Calculated properties

Formula  Space group  Case  Functional  Remark  Result  experimental value
CaGaSi  Pmmm  -  r²SCAN+SOC  -  ΔEf -0.53 eV atom⁻¹  -
RuPdSi2  Fm-3m  -  SCAN  -  volume per atom 13.0 Å^3/atom  -
PbB2GeO6  R-3  -  r²SCAN+rVV10  -  directionally averaged hole effective mass (harmonic mean) 1.674 m_e  -
HfSe3 (hafnium triselenide)  P21/m  applied [100]–[010] shear of +0.75%  HSE06+D3(BJ)  -  computed VBM–CBM gap 0.59 eV  unstrained HfSe3 (ZrSe3 type, P21/m): optical gap 1.02 eV (diffuse reflectance spectroscopy)
SnFBr  C2/m  pressurized to 8 GPa  r²SCAN+rVV10  without LO-TO splitting  highest Γ-point phonon frequency 288 cm-1  -
SrYAgSSe2  Cmcm  -  PBEsol  -  bulk modulus B0 56 GPa  -
ordered Mg0.5Cd0.5Sc  P4/mmm  -  PET-OMat-S (machine-learned potential)  -  minimum optical phonon frequency ω_min at the Γ point (imaginary modes negative) 65.73 cm-1  -
RuRh4Al5  P4/mmm  -  MACE-MPA-0 (machine-learned potential)  -  ΔEf -1.04 eV atom⁻¹  -
HfNbCN  P-6m2  -  mBEEF  -  computed VBM–CBM gap 0.00 eV  -
MgRh5  R32  pressurized to 3 GPa  PBEsol  -  computed VBM–CBM gap 0.00 eV  -
HfTe2 (hafnium ditelluride)  R-3m  -  r²SCAN+D3(BJ)  -  density ρ 7.568 g/cm^3; average nearest-neighbor distance 2.882 Å; cell length a 3.973 Å; c lattice constant 20.88 Å; mean Hf-site bond distance (CN = 6) 2.882 Å  -
CsRbLi2Br3Cl  Amm2  -  HSE06  -  ΔEf -1.88 eV atom⁻¹  -
AgCuIn2Te4  I-42m  (001) plane strained biaxially by -2%  PET-OMat-S (machine-learned potential)  -  energy relative to the unstrained structure 3.688 meV atom⁻¹; mean in-plane stress σ∥ (positive = tensile) -0.906 GPa  -
FeCo2PdN  P4/mmm  -  HSE06  -  density of states within about 0.2 eV of the Fermi energy 0.241 states/eV per atom; DOS spin polarization near EF -70.02 %; maximum local spin moment 3.297 μ_B  -
Li2ZrO3 (lithium zirconate)  Cmmm  -  HSE06  -  computed min. direct gap 5.837 eV  Li2ZrO3 (C2/c): smallest direct gap 5.5 eV (powder, UV-vis diffuse reflectance)
CaPd2AsP3  Imm2  -  HSE12  -  volume per atom 19.7 Å^3/atom  -
Au3NbTe4  P-43m  (110) plane strained biaxially by -3%  r2SCAN  -  volume per atom 29.8 Å^3/atom  -
CsRb2NbSe3Te  Cm  -  r2SCAN  -  volume per atom 40.1 Å^3/atom  -
Be6TeO5  P31m  -  HSE06  -  computed VBM–CBM gap 4.26 eV  -
AgCuHgGeSe4  I-4  (100) plane strained biaxially by +0.5%  HISS  -  volume per atom 24.7 Å^3/atom  -
AgTaO3 (silver tantalate)  C2/m  -  r2SCAN  -  density ρ 7.820 g/cm^3; average nearest-neighbor distance 1.960 Å; cell length a 9.524 Å; b lattice parameter 8.348 Å; c lattice constant 7.214 Å; mean Ag-site bond distance (CN = 2) 2.138 Å  AgTaO3 (perovskite type): density 9.244 g/cm³ (X-ray cell volume)
Ir3Ge  I4/mcm  -  MS1  -  density of states within about 0.4 eV of the Fermi energy 0.569 states/eV per atom  -
InGa3N3As  Cm  -  r2SCAN  -  minimum optical phonon frequency ω_min at the Γ point (imaginary modes negative) 79.48 cm-1  -
Mg2CdZnO4  Pmmm  -  rVV10  -  density ρ 5.484 g/cm^3; average nearest-neighbor distance 2.164 Å; cell length a 3.116 Å; b lattice parameter 4.481 Å; c lattice constant 6.297 Å; mean Cd-site bond distance (CN = 4) 2.281 Å  -
Sc2PN  P4/mmm  -  rVV10  -  minimum optical phonon frequency ω_min at the Γ point (imaginary modes negative) -182.7 cm-1  -
V6CN2  P-31m  -  r²SCAN+SOC  -  ΔEf -0.94 eV atom⁻¹  -
Ta2WO8  Cm  -  PBEsol  -  ΔEf -2.63 eV atom⁻¹  -
Ag2SnTeO6  R3  -  MACE-MPA-0 (machine-learned potential)  -  minimum optical phonon frequency ω_min at the Γ point (imaginary modes negative) 63.19 cm-1  -
LaCuNiP2  I-4m2  -  PBEsol  -  elastic stiffness c33 107.1 GPa; elastic stiffness c44 40.73 GPa; Drude plasma energy ħω_p averaged over directions 4.147 eV; in-plane Drude plasma frequency 4.062 eV; c-axis Drude plasma frequency 4.311 eV; ρ0λ averaged over transport directions 13.15 10⁻¹⁶ Ω m²  -
InGa5P4As2  P3m1  -  PET-OMat-S (machine-learned potential)  without LO-TO splitting  highest Γ-point phonon frequency 358 cm-1  -
Cd2Mg3S2Te3  R3m  -  r2SCAN  -  minimum optical phonon frequency ω_min at the Γ point (imaginary modes negative) 24.12 cm-1  -
AgCoP  P4/nmm  -  SOGGA  -  ΔEf -0.28 eV atom⁻¹  -